Simulation summary

crystal & symmetry & case & observed & functional & remark & calculated electronic band gap [eV] \\
\hline
LaScO3 & R-3c & at 4 GPa & LaScO3 (Pnma) at ambient pressure: band gap = 6.0 eV (onset of optical conductivity) & GW (G0W0 from PBE) & - & 6.15 \\
NaScZn4P4 & P2/m & - & - & DFT (r2SCAN) & - & 0.31 \\
Sn2Si2Ge3C & Cm & +1.5% isotropic strain within the (100) plane & - & DFT (PBE) & - & 0.00 \\
MgCdZn2S4 & Pm & +1.5% isotropic strain within the (001) plane & - & DFT (PBE) & - & 1.84 \\
GaIn2AsSb2 & Imm2 & - & - & DFT (PBE) & - & 0.00 \\
Bi2STe2 & R3m & at 1.5 GPa & Bi2STe2 (R-3m) at ambient pressure: band gap = 0.22 eV (polycrystal, from the Seebeck coefficient against temperature) & DFT (r2SCAN) & - & 0.74 \\
HfGeO4 & I-4m2 & constrained to the HfSiO4 lattice & - & HSE06@PBE & - & 5.74 \\
BeCd2S2Se & P3m1 & - & - & HSE06@PBE & - & 1.78 \\
Cu6SeS5 & P3m1 & at 4.5 GPa & - & r²SCAN+SOC & - & 0.00 \\
TaNbTe8 & P422 & - & - & DFT (LDA) & - & 0.00 \\
Fe3O4 & I41md & - & - & DFT (PBE) & doubtful: so small a gap may close between the k-points & 0.09 \\
Hf2ZrSSe5 & P3m1 & -1.6% isotropic strain within the (0001) plane & - & hybrid DFT (HSE06) & doubtful: the step to a band edge, which was taken from another method's bands, may not hold here & 0.63 \\
Ru4Ge3Si & R3 & - & - & AM05 & doubtful: the gap is so narrow that the bands may be crossed or inverted & 0.13 \\
Be2C & Fm-3m & -2.25% uniaxial strain along [111], other dimensions held & - & TPSS & - & 1.03 \\
Si3N4 & Fd-3m & constrained to the Ge3N4 lattice & unstrained Si3N4 (amorphous): band gap = 5.0 eV (298 K) & DFT (PBE) & - & 2.67 \\
Sc2SeTe2 & - & free-standing 2D crystal & - & HSEsol & - & 1.41 \\